Relaxed structures from a DFT study of vanadium (V, which isn't a vacancy) on Y's site in YOF (R-3m)

They can include metastable forms and reference structures, such as a clean host or a free molecule. Learned potentials proposed many of the starting structures, and made any amorphous part.

A periodic cell (F22O22VY21, net moment 2 μB), relaxed in HSE06:
66
Lattice="7.5924 -6.5752 0 -7.5924 -2.1917 6.2998 -1.8981 -7.6711 -6.2998" pbc="T T T"
F 0.004 -8.794 -5.618
Y 3.8 -13.162 -4.58
Y -1.896 -9.854 -4.578
Y 1.9 -9.864 -4.545
O -1.901 -7.659 -4.092
O 1.941 -14.208 -3.957
O 3.79 -11.027 -3.973
O 1.872 -7.648 -3.987
O -0.023 -10.934 -3.948
O 0.012 -13.146 -2.271
O -5.719 -9.868 -2.329
O 1.93 -9.87 -2.316
O 5.686 -9.842 -2.325
O -1.894 -9.613 -2.284
O -3.584 -6.705 -2.268
O -0.204 -6.715 -2.277
V -1.895 -7.672 -2.076
Y 5.684 -7.66 -1.757
Y 3.843 -10.985 -1.724
Y -3.809 -10.923 -1.736
Y 0.02 -10.913 -1.716
Y -5.653 -7.696 -1.716
Y 1.876 -7.701 -1.73
Y -0.044 -4.411 -1.713
F 1.974 -12.067 -0.756
F -1.912 -11.952 -0.774
F 1.826 -5.52 -0.768
F -5.681 -12.031 -0.703
F -7.577 -8.784 -0.681
F 3.784 -8.797 -0.698
F -0.025 -2.2 -0.693
F -3.955 -8.88 -0.606
F 0.171 -8.871 -0.594
F -1.892 -5.3 -0.616
F -1.884 -14.185 0.647
F -1.902 -7.66 0.631
F 0.002 -11.077 0.707
F 5.666 -7.679 0.676
F -5.733 -7.62 0.708
F 1.965 -7.608 0.731
F 0.061 -4.365 0.723
F 3.731 -4.375 0.678
F -3.795 -11.033 0.759
F -3.828 -4.367 0.75
Y -7.594 -8.771 1.721
Y -3.782 -8.756 1.72
Y 3.787 -8.763 1.743
Y -0.023 -8.741 1.714
Y -1.901 -5.491 1.725
Y -1.899 -12.064 1.75
Y -5.707 -5.484 1.77
Y 1.904 -5.466 1.784
O -1.891 -9.855 2.277
O 1.864 -9.854 2.289
O -3.797 -6.582 2.3
O 0.001 -6.566 2.296
O -1.863 -3.272 2.32
O -7.601 -6.632 2.358
O -3.799 -8.774 4.008
O -0.018 -8.748 4.01
O -5.708 -5.477 4.011
O -1.906 -5.476 4.004
Y -3.803 -6.574 4.55
Y -0.003 -6.558 4.548
Y -5.716 -3.285 4.542
F -1.91 -7.657 5.637

A periodic cell (F22O22VY21, charge -1, net moment 3 μB), relaxed in HSE06 with forces of up to 0.15 eV/Å left:
66
Lattice="7.5924 -6.5752 0 -7.5924 -2.1917 6.2998 -1.8981 -7.6711 -6.2998" pbc="T T T"
F 0.011 -8.787 -5.617
Y 1.91 -9.861 -4.563
Y 3.797 -13.153 -4.547
Y -1.889 -9.859 -4.546
O -1.922 -7.673 -4.08
O 0.015 -10.953 -3.992
O 3.804 -10.972 -4.008
O 1.901 -7.662 -4.013
O 0.004 -13.148 -2.287
O -5.709 -9.87 -2.32
O 1.923 -9.866 -2.335
O -1.865 -9.84 -2.299
O 5.69 -9.844 -2.322
O -3.788 -6.561 -2.287
O -0.045 -6.636 -2.284
V -1.946 -7.674 -1.994
Y 3.81 -10.977 -1.734
Y -3.773 -10.925 -1.746
Y 0.004 -10.918 -1.731
Y -5.664 -7.666 -1.726
Y 1.861 -7.684 -1.738
Y 5.683 -7.666 -1.745
Y -0.032 -4.436 -1.723
F -5.686 -12.047 -0.701
F -1.908 -12.033 -0.715
F 1.907 -12.036 -0.686
F -7.588 -8.779 -0.684
F -3.89 -8.82 -0.664
F 3.781 -8.782 -0.693
F 1.88 -5.485 -0.711
F -0.018 -2.195 -0.686
F 0.195 -8.885 -0.581
F -1.904 -5.311 -0.62
F -1.884 -14.214 0.67
F -3.784 -10.986 0.706
F -0.021 -11.042 0.726
F -1.892 -7.661 0.669
F 5.658 -7.683 0.675
F -5.722 -7.641 0.706
F 1.947 -7.62 0.727
F -3.838 -4.37 0.737
F 0.046 -4.376 0.722
F 3.782 -4.386 0.68
Y -1.897 -12.058 1.742
Y -3.783 -8.753 1.708
Y 3.785 -8.765 1.742
Y -0.024 -8.748 1.713
Y -1.903 -5.493 1.715
Y -7.606 -8.784 1.763
Y -5.715 -5.48 1.757
Y 1.908 -5.473 1.761
O -1.901 -9.852 2.289
O 1.866 -9.855 2.298
O -7.604 -6.608 2.336
O -3.802 -6.574 2.298
O 0.003 -6.569 2.301
O 3.811 -6.563 2.321
O -1.889 -3.284 2.298
O -3.799 -8.767 3.998
O -0.014 -8.758 4.009
O -5.705 -5.479 4.009
O -1.9 -5.479 3.997
Y -3.8 -6.576 4.552
Y 0 -6.567 4.56
Y -5.709 -3.285 4.553
F -1.902 -7.66 5.624

A periodic cell (F22O22VY21, charge -2, net moment 4 μB), relaxed in HSE06 with forces of up to 0.11 eV/Å left:
66
Lattice="7.5924 -6.5752 0 -7.5924 -2.1917 6.2998 -1.8981 -7.6711 -6.2998" pbc="T T T"
F 0.04 -8.783 -5.633
Y 1.931 -9.863 -4.556
Y 3.808 -13.162 -4.536
Y -1.898 -9.865 -4.544
O -1.86 -7.665 -4.111
O 0.048 -10.946 -4.011
O 3.829 -10.944 -4.018
O 1.943 -7.697 -4.024
O 0.012 -13.139 -2.282
O -1.855 -10.015 -2.31
O -5.733 -9.891 -2.283
O 1.942 -9.868 -2.312
O 5.703 -9.831 -2.31
O -3.891 -6.469 -2.294
O 0.186 -6.476 -2.334
V -2.58 -8.074 -2.214
Y -3.79 -10.953 -1.777
Y -5.676 -7.674 -1.752
Y 3.835 -10.956 -1.73
Y 0.032 -10.923 -1.733
Y 1.867 -7.67 -1.737
Y 5.694 -7.665 -1.746
Y -0.021 -4.424 -1.732
F -5.679 -12.071 -0.702
F -1.9 -12.084 -0.676
F -7.595 -8.764 -0.697
F 3.805 -8.764 -0.674
F -0.013 -2.168 -0.673
F 1.871 -12.041 -0.645
F -3.812 -8.772 -0.61
F 0.156 -8.844 -0.617
F 1.958 -5.444 -0.634
F -1.89 -5.292 -0.601
F -1.888 -14.237 0.68
F -3.778 -10.967 0.664
F -0.026 -10.975 0.714
F -5.703 -7.663 0.703
F 5.665 -7.675 0.663
F 1.928 -7.639 0.711
F -3.86 -4.371 0.716
F 0.059 -4.361 0.714
F 3.841 -4.373 0.7
F -1.895 -7.66 0.85
Y -1.894 -12.054 1.737
Y -3.777 -8.751 1.748
Y -0.018 -8.738 1.704
Y -1.901 -5.509 1.705
Y -7.574 -8.768 1.806
Y 3.811 -8.75 1.766
Y -5.717 -5.463 1.757
Y 1.911 -5.455 1.757
O -1.901 -9.867 2.301
O 1.876 -9.848 2.303
O -3.828 -6.556 2.315
O 0.029 -6.553 2.307
O 3.765 -6.563 2.288
O -7.606 -6.547 2.289
O -1.919 -3.334 2.257
O -3.785 -8.754 4.014
O -0.015 -8.751 4.002
O -5.706 -5.468 4.02
O -1.896 -5.494 3.996
Y -3.801 -6.568 4.561
Y 0.012 -6.559 4.564
Y -5.72 -3.281 4.564
F -1.893 -7.664 5.617

A periodic cell (F22O22VY21, charge -3, net moment 3 μB), relaxed in HSE06:
66
Lattice="7.5924 -6.5752 0 -7.5924 -2.1917 6.2998 -1.8981 -7.6711 -6.2998" pbc="T T T"
F 0.038 -8.774 -5.635
Y 1.926 -9.876 -4.561
Y 3.806 -13.233 -4.493
Y -1.97 -9.822 -4.499
O -1.811 -7.631 -4.087
O 0.039 -10.93 -4.004
O 3.824 -10.948 -4.009
O 1.951 -7.704 -4.021
O -0.004 -13.136 -2.282
O -1.825 -10.004 -2.274
O 1.943 -9.865 -2.309
O 5.707 -9.833 -2.315
O 0.217 -6.461 -2.336
O -3.866 -6.448 -2.26
V -2.605 -8.088 -2.225
Y -3.802 -10.882 -1.814
Y -5.628 -7.713 -1.794
Y 5.694 -7.665 -1.757
Y 0.039 -10.937 -1.735
Y 3.834 -10.947 -1.722
Y 1.877 -7.672 -1.725
Y -0.014 -4.419 -1.729
F -5.684 -12.077 -0.696
F -1.906 -12.085 -0.669
F -7.61 -8.756 -0.69
F 3.813 -8.757 -0.675
F -0.02 -2.172 -0.678
F 1.866 -12.046 -0.645
F -3.811 -8.771 -0.591
F 0.164 -8.841 -0.619
F 1.969 -5.443 -0.634
F -1.877 -5.298 -0.607
F 5.675 -7.667 0.606
F -1.892 -14.237 0.682
F -3.782 -10.966 0.665
F -0.029 -10.974 0.71
F -5.693 -7.666 0.703
F 1.922 -7.643 0.704
F -3.866 -4.379 0.703
F 0.062 -4.359 0.698
F 3.84 -4.36 0.693
F -1.893 -7.682 0.838
Y -1.906 -12.068 1.727
Y -3.778 -8.76 1.748
Y 0.002 -8.745 1.699
Y -5.708 -5.452 1.749
Y -1.903 -5.531 1.704
Y -7.556 -8.761 1.795
Y 3.89 -8.7 1.817
Y 1.884 -5.43 1.756
O -1.919 -3.415 2.225
O -1.901 -9.875 2.295
O 1.871 -9.854 2.302
O -3.83 -6.566 2.314
O 0.023 -6.565 2.303
O -7.605 -6.539 2.284
O 3.697 -6.513 2.257
O -3.78 -8.754 4.011
O -0.024 -8.749 3.997
O -5.703 -5.477 4.018
O -1.895 -5.502 3.995
O -3.907 -2.254 4.048
Y -3.786 -6.558 4.571
Y 0.01 -6.549 4.57
Y -5.742 -3.292 4.571
F -1.895 -7.666 5.615

A periodic cell (F22O22VY21, charge -4, net moment 4 μB), relaxed in HSE06 with forces of up to 0.17 eV/Å left:
66
Lattice="7.5924 -6.5752 0 -7.5924 -2.1917 6.2998 -1.8981 -7.6711 -6.2998" pbc="T T T"
F 0.035 -8.777 -5.631
Y 1.932 -9.868 -4.562
Y 3.81 -13.243 -4.475
Y -1.983 -9.829 -4.502
O -1.803 -7.635 -4.081
O 3.823 -10.956 -4.003
O 0.044 -10.924 -4.002
O 1.947 -7.706 -4.027
O -0.002 -13.141 -2.288
O -1.822 -10 -2.274
O -5.797 -9.921 -2.254
O 1.943 -9.874 -2.306
O 5.709 -9.826 -2.317
O 3.732 -6.61 -2.251
O 0.2 -6.461 -2.328
V -2.599 -8.082 -2.211
O -3.866 -6.445 -2.243
Y -3.802 -10.869 -1.808
Y -5.64 -7.713 -1.786
Y 5.694 -7.599 -1.798
Y 0.033 -10.951 -1.733
Y 3.848 -10.934 -1.713
Y 1.853 -7.685 -1.718
Y -0.011 -4.407 -1.724
F -5.696 -12.083 -0.685
F -1.885 -12.089 -0.664
F 1.858 -12.049 -0.652
F -7.596 -8.753 -0.678
F 3.813 -8.768 -0.665
F -0.017 -2.174 -0.671
F 0.162 -8.865 -0.602
F -3.823 -8.772 -0.585
F 1.964 -5.425 -0.631
F -1.875 -5.275 -0.589
F 5.675 -7.663 0.601
F -1.895 -14.249 0.677
F -3.787 -10.981 0.654
F -0.025 -10.988 0.708
F -5.699 -7.659 0.698
F -1.887 -7.674 0.719
F 1.925 -7.636 0.693
F -3.883 -4.373 0.692
F 3.849 -4.362 0.698
F 0.073 -4.344 0.7
Y -1.905 -12.088 1.722
Y -0.047 -8.717 1.735
Y -1.906 -5.577 1.74
Y -5.727 -5.432 1.747
Y 1.902 -5.419 1.744
Y -7.542 -8.762 1.794
Y -3.727 -8.722 1.783
Y 3.881 -8.714 1.806
O -1.926 -3.417 2.215
O -1.9 -9.931 2.255
O 1.871 -9.843 2.296
O -7.609 -6.549 2.285
O -3.877 -6.531 2.282
O 0.063 -6.534 2.274
O 3.705 -6.52 2.259
O 0.045 -8.783 4.028
O -5.704 -5.483 4.012
O -1.889 -5.412 4.031
Y -3.732 -6.595 4.529
Y -0.036 -6.577 4.531
Y -5.72 -3.315 4.573
F -1.895 -7.664 5.662

A periodic cell (F22O22VY21, charge -3, net moment 3 μB), relaxed in HSE06 with forces of up to 0.10 eV/Å left:
66
Lattice="7.5924 -6.5752 0 -7.5924 -2.1917 6.2998 -1.8981 -7.6711 -6.2998" pbc="T T T"
F 0.049 -8.78 -5.634
Y -1.876 -9.858 -4.555
Y 3.8 -13.177 -4.543
Y 1.933 -9.867 -4.548
O -1.856 -7.661 -4.109
O 0.057 -10.946 -4.006
O 3.83 -10.943 -4.02
O 1.942 -7.705 -4.02
O 0.014 -13.127 -2.281
O -1.867 -10.028 -2.31
O 1.941 -9.867 -2.304
O 5.696 -9.83 -2.311
O -3.881 -6.461 -2.297
O 0.191 -6.481 -2.338
O -5.729 -9.808 -2.249
V -2.592 -8.092 -2.219
Y -3.849 -10.994 -1.82
Y 3.834 -10.951 -1.732
Y 0.017 -10.919 -1.722
Y 1.883 -7.657 -1.728
Y 5.699 -7.651 -1.738
Y -5.677 -7.648 -1.74
Y -0.039 -4.434 -1.722
F -1.895 -12.096 -0.665
F -7.604 -8.762 -0.688
F 3.808 -8.764 -0.673
F -0.021 -2.155 -0.665
F -5.68 -12.074 -0.646
F 1.872 -12.035 -0.638
F -3.805 -8.767 -0.61
F 0.15 -8.834 -0.625
F 1.973 -5.458 -0.636
F -1.9 -5.29 -0.588
F -1.889 -14.243 0.691
F -3.778 -10.973 0.658
F -0.031 -10.973 0.703
F -5.716 -7.671 0.695
F 5.658 -7.663 0.664
F 1.93 -7.636 0.703
F -3.863 -4.366 0.673
F 0.082 -4.363 0.698
F 3.843 -4.375 0.703
F -1.897 -7.648 0.847
Y -1.881 -12.055 1.728
Y -3.775 -8.773 1.737
Y -0.035 -8.716 1.702
Y -1.957 -5.487 1.742
Y 1.915 -5.464 1.748
Y -7.568 -8.761 1.799
Y 3.807 -8.805 1.801
Y -5.671 -5.431 1.796
O -1.853 -3.299 2.214
O -1.899 -9.875 2.298
O 1.816 -9.809 2.276
O -3.843 -6.632 2.284
O 3.764 -6.563 2.292
O -7.609 -6.547 2.287
O 0.034 -6.543 2.303
O -3.779 -8.759 4.011
O -0.013 -8.757 4.001
O -1.836 -5.534 4.016
O -5.779 -5.506 4.056
Y -3.805 -6.51 4.521
Y -5.667 -3.311 4.529
Y 0.031 -6.581 4.564
F -1.888 -7.667 5.626

A periodic cell (F22O22VY21, charge +2), relaxed in DD-RSH-CAM with forces of up to 0.24 eV/Å left:
66
Lattice="7.5924 -6.5752 0 -7.5924 -2.1917 6.2998 -1.8981 -7.6711 -6.2998" pbc="T T T"
F -0.021 -8.8 -5.593
Y 3.694 -13.107 -4.738
Y 1.883 -9.849 -4.519
O -1.914 -7.623 -4.209
O 1.999 -14.166 -3.897
O 3.777 -11.1 -3.931
O -0.059 -10.914 -3.863
O 1.829 -7.617 -3.946
V -1.899 -7.657 -2.493
O 1.983 -9.867 -2.319
O 5.69 -9.819 -2.348
O -1.895 -9.322 -2.283
O 0.034 -13.177 -2.226
O -0.435 -6.851 -2.248
O -3.351 -6.832 -2.216
Y 5.696 -7.645 -1.778
Y -3.913 -10.987 -1.69
Y 0.145 -10.974 -1.651
Y 3.885 -10.918 -1.69
Y -5.682 -7.757 -1.686
Y 1.956 -7.742 -1.685
Y -0.053 -4.34 -1.689
F 2.09 -12.116 -0.867
F -1.919 -11.8 -0.909
F 1.723 -5.582 -0.931
F -5.708 -12.02 -0.681
F -7.545 -8.798 -0.676
F 3.797 -8.809 -0.69
F -0.043 -2.209 -0.688
F -4.064 -8.978 -0.544
F 0.301 -8.954 -0.521
F -1.875 -5.161 -0.547
F -1.881 -14.137 0.596
F 0.027 -11.237 0.676
F 5.674 -7.677 0.68
F -5.757 -7.579 0.688
F 3.668 -4.391 0.673
F 0.151 -4.349 0.713
F -3.804 -11.105 0.819
F -1.913 -7.639 0.827
F 2.039 -7.537 0.755
F -3.844 -4.353 0.795
Y -7.498 -8.721 1.586
Y 0.004 -2.288 1.611
Y -3.749 -8.761 1.731
Y 3.79 -8.767 1.748
Y -0.028 -8.703 1.727
Y -1.931 -5.512 1.749
Y -1.894 -12.072 1.757
Y -5.709 -5.47 1.802
Y 1.904 -5.467 1.853
O -1.859 -9.88 2.265
O 1.84 -9.837 2.282
O -3.844 -6.588 2.325
O 0.012 -6.522 2.321
O -7.599 -6.709 2.417
O -1.809 -3.262 2.37
O -3.851 -2.214 3.947
O -3.779 -8.8 4.011
O -0.029 -8.713 4.03
O -1.961 -5.493 4.025
O -5.738 -5.442 4.021
Y -3.857 -6.587 4.536
Y -0.03 -6.527 4.541
Y -5.74 -3.271 4.522
F -1.95 -7.642 5.631

A periodic cell (F22O22VY21, charge +1, net moment 1 μB), relaxed in DD-RSH-CAM with forces of up to 0.11 eV/Å left:
66
Lattice="7.5924 -6.5752 0 -7.5924 -2.1917 6.2998 -1.8981 -7.6711 -6.2998" pbc="T T T"
F 0.003 -8.808 -5.624
Y -1.899 -9.908 -4.651
Y 3.747 -13.139 -4.649
Y 1.892 -9.855 -4.538
O -1.896 -7.643 -4.178
O 3.778 -11.054 -3.971
O 1.841 -7.626 -3.96
O 1.956 -14.192 -3.944
O -0.047 -10.919 -3.899
V -1.863 -7.682 -2.354
O 1.963 -9.875 -2.325
O 5.685 -9.835 -2.341
O -1.926 -9.44 -2.31
O -3.477 -6.768 -2.308
O -0.362 -6.79 -2.277
O 0.033 -13.159 -2.249
Y 5.689 -7.653 -1.766
Y 3.872 -10.982 -1.726
Y -3.865 -10.948 -1.722
Y 0.095 -10.948 -1.684
Y -5.637 -7.717 -1.718
Y 1.93 -7.735 -1.705
Y -0.052 -4.362 -1.7
F -1.915 -11.851 -0.859
F 1.752 -5.566 -0.878
F 2.034 -12.088 -0.821
F -5.68 -12.017 -0.701
F -7.551 -8.789 -0.679
F 3.784 -8.812 -0.7
F -0.039 -2.206 -0.694
F -4.027 -8.936 -0.561
F 0.242 -8.922 -0.557
F -1.883 -5.214 -0.57
F -1.87 -14.141 0.609
F 0.017 -11.165 0.69
F 5.665 -7.686 0.674
F -5.748 -7.592 0.696
F 1.995 -7.574 0.736
F 3.679 -4.378 0.67
F 0.115 -4.35 0.715
F -3.799 -11.061 0.797
F -1.909 -7.649 0.785
F -3.842 -4.366 0.777
Y -7.542 -8.738 1.625
Y -3.764 -8.756 1.731
Y 3.785 -8.768 1.736
Y -0.027 -8.718 1.725
Y -1.919 -5.505 1.741
Y -1.898 -12.065 1.752
Y -5.708 -5.477 1.791
Y 1.902 -5.466 1.82
O -1.872 -9.872 2.278
O 1.85 -9.842 2.285
O -3.828 -6.583 2.325
O 0.012 -6.539 2.314
O -1.835 -3.272 2.339
O -7.596 -6.673 2.394
O -3.831 -2.201 3.948
O -3.786 -8.791 4.015
O -0.024 -8.727 4.025
O -5.725 -5.451 4.022
O -1.933 -5.485 4.016
Y -3.83 -6.578 4.548
Y -0.013 -6.538 4.545
Y -5.722 -3.27 4.529
F -1.93 -7.646 5.643

A periodic cell (F22O22VY21, net moment 2 μB), relaxed in DD-RSH-CAM with forces of up to 0.17 eV/Å left:
66
Lattice="7.5924 -6.5752 0 -7.5924 -2.1917 6.2998 -1.8981 -7.6711 -6.2998" pbc="T T T"
F 0.004 -8.793 -5.616
Y 3.801 -13.164 -4.582
Y -1.894 -9.852 -4.581
Y 1.901 -9.865 -4.546
O -1.901 -7.658 -4.089
O 1.941 -14.208 -3.957
O 3.79 -11.028 -3.973
O 1.87 -7.648 -3.985
O -0.022 -10.935 -3.949
O 0.01 -13.147 -2.275
O -5.718 -9.868 -2.33
O 1.928 -9.869 -2.318
O 5.686 -9.842 -2.326
O -1.894 -9.609 -2.295
O -3.582 -6.706 -2.278
O -0.206 -6.715 -2.288
V -1.895 -7.671 -2.077
Y 5.684 -7.661 -1.756
Y 3.843 -10.983 -1.725
Y -3.81 -10.922 -1.735
Y 0.021 -10.913 -1.718
Y -5.654 -7.697 -1.716
Y 1.875 -7.703 -1.729
Y -0.044 -4.41 -1.714
F 1.98 -12.07 -0.763
F -1.912 -11.947 -0.781
F 1.821 -5.523 -0.777
F -5.68 -12.031 -0.704
F -7.576 -8.785 -0.68
F 3.784 -8.797 -0.699
F -0.024 -2.2 -0.694
F -3.965 -8.886 -0.6
F 0.181 -8.878 -0.587
F -1.892 -5.288 -0.612
F -1.884 -14.181 0.645
F -1.901 -7.659 0.649
F 0.004 -11.081 0.708
F 5.666 -7.679 0.678
F -5.735 -7.619 0.71
F 1.966 -7.608 0.735
F 0.062 -4.363 0.724
F 3.728 -4.375 0.678
F -3.795 -11.034 0.765
F -3.828 -4.366 0.755
Y -1.899 -12.063 1.75
Y -7.596 -8.771 1.719
Y -3.785 -8.758 1.724
Y 3.787 -8.763 1.742
Y -0.02 -8.742 1.719
Y -1.902 -5.487 1.727
Y -5.708 -5.485 1.769
Y 1.903 -5.466 1.783
O -1.89 -9.855 2.28
O 1.864 -9.855 2.293
O -3.798 -6.583 2.302
O 0 -6.566 2.298
O -1.862 -3.27 2.321
O -7.601 -6.632 2.357
O -3.798 -8.774 4.008
O -0.017 -8.748 4.011
O -5.706 -5.476 4.008
O -1.906 -5.476 4.003
Y -3.803 -6.574 4.55
Y -0.003 -6.559 4.548
Y -5.714 -3.286 4.544
F -1.911 -7.657 5.638

A periodic cell (F22O22VY21, charge -1, net moment 3 μB), relaxed in DD-RSH-CAM:
66
Lattice="7.5924 -6.5752 0 -7.5924 -2.1917 6.2998 -1.8981 -7.6711 -6.2998" pbc="T T T"
F 0.01 -8.786 -5.616
Y 1.911 -9.862 -4.56
Y 3.796 -13.152 -4.545
Y -1.887 -9.863 -4.546
O -1.924 -7.676 -4.08
O 0.02 -10.954 -3.995
O 3.805 -10.969 -4.012
O 1.898 -7.664 -4.014
O 0.004 -13.15 -2.287
O -5.708 -9.87 -2.32
O -1.864 -9.855 -2.304
O 1.92 -9.865 -2.332
O 5.69 -9.842 -2.322
O -0.037 -6.628 -2.289
O -3.802 -6.549 -2.294
V -1.939 -7.679 -1.98
Y -3.774 -10.932 -1.751
Y 3.81 -10.973 -1.739
Y 0.005 -10.924 -1.736
Y -5.665 -7.665 -1.732
Y 1.863 -7.685 -1.743
Y 5.684 -7.668 -1.749
Y -0.033 -4.431 -1.727
F -5.687 -12.048 -0.701
F -1.909 -12.038 -0.714
F 1.906 -12.035 -0.685
F -7.589 -8.781 -0.688
F -3.897 -8.825 -0.664
F 3.782 -8.781 -0.693
F 1.881 -5.485 -0.714
F -0.015 -2.193 -0.688
F 0.201 -8.892 -0.577
F -1.902 -5.296 -0.614
F -1.885 -14.216 0.67
F -3.785 -10.985 0.707
F -0.022 -11.043 0.73
F -1.895 -7.659 0.695
F 5.657 -7.682 0.673
F -5.721 -7.639 0.705
F 1.947 -7.619 0.728
F -3.84 -4.368 0.739
F 0.049 -4.376 0.722
F 3.781 -4.385 0.679
Y -1.897 -12.058 1.745
Y -3.787 -8.755 1.715
Y 3.786 -8.765 1.744
Y -0.022 -8.749 1.718
Y -1.901 -5.487 1.721
Y -7.608 -8.783 1.765
Y -5.715 -5.481 1.759
Y 1.908 -5.472 1.763
O -1.902 -9.852 2.288
O 1.867 -9.856 2.297
O -7.604 -6.608 2.332
O -3.803 -6.574 2.297
O 0.004 -6.569 2.3
O 3.811 -6.566 2.316
O -1.89 -3.281 2.296
O -3.799 -8.764 4
O -0.014 -8.758 4.01
O -5.703 -5.479 4.007
O -1.9 -5.481 3.998
Y -3.799 -6.574 4.549
Y -5.707 -3.285 4.549
Y 0 -6.567 4.556
F -1.902 -7.661 5.619

A periodic cell (F22O22VY21, charge -2, net moment 4 μB), relaxed in DD-RSH-CAM with forces of up to 0.10 eV/Å left:
66
Lattice="7.5924 -6.5752 0 -7.5924 -2.1917 6.2998 -1.8981 -7.6711 -6.2998" pbc="T T T"
F 0.037 -8.783 -5.633
Y 1.932 -9.867 -4.563
Y 3.803 -13.168 -4.54
Y -1.908 -9.865 -4.546
O -1.855 -7.662 -4.1
O 0.045 -10.943 -4.009
O 3.83 -10.949 -4.016
O 1.941 -7.702 -4.021
O 0.01 -13.14 -2.288
O -1.853 -10.018 -2.317
O -5.742 -9.894 -2.285
O 1.937 -9.868 -2.319
O 5.701 -9.836 -2.315
O -3.892 -6.465 -2.302
O 0.209 -6.464 -2.342
V -2.546 -8.055 -2.17
Y -3.796 -10.953 -1.782
Y -5.678 -7.676 -1.76
Y 0.035 -10.933 -1.731
Y 3.828 -10.95 -1.727
Y 1.88 -7.671 -1.732
Y 5.691 -7.669 -1.749
Y -0.014 -4.416 -1.733
F -5.681 -12.074 -0.704
F -1.901 -12.088 -0.678
F -7.598 -8.764 -0.704
F 3.808 -8.764 -0.677
F -0.015 -2.165 -0.675
F 1.87 -12.043 -0.647
F 0.174 -8.855 -0.612
F -3.814 -8.772 -0.607
F 1.961 -5.44 -0.632
F -1.888 -5.274 -0.596
F -1.891 -14.24 0.68
F -3.779 -10.968 0.664
F -0.027 -10.976 0.716
F -5.702 -7.664 0.703
F 5.665 -7.674 0.658
F 1.926 -7.638 0.713
F -3.863 -4.373 0.717
F 0.059 -4.358 0.716
F 3.842 -4.373 0.701
F -1.894 -7.662 0.879
Y -1.896 -12.054 1.731
Y -3.779 -8.754 1.748
Y -0.016 -8.741 1.708
Y -1.905 -5.511 1.71
Y -7.57 -8.764 1.798
Y 3.812 -8.75 1.765
Y -5.717 -5.461 1.752
Y 1.906 -5.454 1.752
O -1.903 -9.871 2.303
O 1.872 -9.848 2.305
O -3.832 -6.558 2.317
O 0.028 -6.552 2.309
O 3.756 -6.559 2.285
O -7.61 -6.546 2.289
O -1.92 -3.343 2.256
O -3.784 -8.753 4.01
O -0.017 -8.753 4.002
O -5.707 -5.467 4.016
O -1.896 -5.494 3.995
Y -3.802 -6.565 4.562
Y 0.011 -6.558 4.563
Y -5.72 -3.283 4.564
F -1.894 -7.666 5.613

A periodic cell (F22O22VY21, charge -3, net moment 3 μB), relaxed in DD-RSH-CAM:
66
Lattice="7.5924 -6.5752 0 -7.5924 -2.1917 6.2998 -1.8981 -7.6711 -6.2998" pbc="T T T"
F 0.039 -8.773 -5.638
Y 1.927 -9.878 -4.564
Y 3.801 -13.237 -4.495
Y -1.977 -9.822 -4.499
O -1.805 -7.628 -4.084
O 0.041 -10.931 -4.002
O 3.824 -10.947 -4.006
O 1.95 -7.708 -4.02
O -0.007 -13.136 -2.288
O -1.824 -10.011 -2.28
O 1.939 -9.865 -2.313
O 5.706 -9.837 -2.317
O 0.236 -6.451 -2.342
O -3.871 -6.442 -2.267
V -2.573 -8.07 -2.187
Y -3.806 -10.885 -1.818
Y -5.632 -7.713 -1.8
Y 5.692 -7.667 -1.763
Y 0.041 -10.946 -1.735
Y 3.829 -10.941 -1.722
Y 1.887 -7.673 -1.723
Y -0.008 -4.412 -1.732
F -5.687 -12.082 -0.697
F -1.903 -12.09 -0.667
F -7.614 -8.756 -0.694
F 3.816 -8.757 -0.682
F -0.021 -2.169 -0.682
F 1.863 -12.044 -0.644
F 0.179 -8.85 -0.613
F -3.813 -8.772 -0.589
F 1.972 -5.439 -0.633
F -1.876 -5.282 -0.602
F 5.676 -7.666 0.596
F -1.892 -14.236 0.681
F -3.782 -10.966 0.667
F -0.03 -10.974 0.712
F -5.692 -7.669 0.706
F 1.917 -7.641 0.702
F -3.868 -4.386 0.701
F 0.062 -4.358 0.696
F 3.839 -4.357 0.693
F -1.893 -7.685 0.863
Y -1.908 -12.069 1.724
Y -3.779 -8.762 1.75
Y 0.005 -8.747 1.705
Y -5.708 -5.45 1.746
Y -1.907 -5.535 1.708
Y -7.551 -8.756 1.79
Y 3.892 -8.698 1.817
Y 1.878 -5.428 1.752
O -1.919 -3.422 2.225
O -1.903 -9.879 2.295
O 1.864 -9.858 2.306
O -3.833 -6.568 2.315
O 0.022 -6.564 2.303
O -7.607 -6.537 2.283
O 3.691 -6.508 2.255
O -3.779 -8.754 4.009
O -0.026 -8.75 3.999
O -5.703 -5.476 4.016
O -1.898 -5.504 3.995
O -3.913 -2.257 4.05
Y -3.787 -6.558 4.571
Y 0.008 -6.548 4.569
Y -5.744 -3.294 4.57
F -1.896 -7.667 5.611
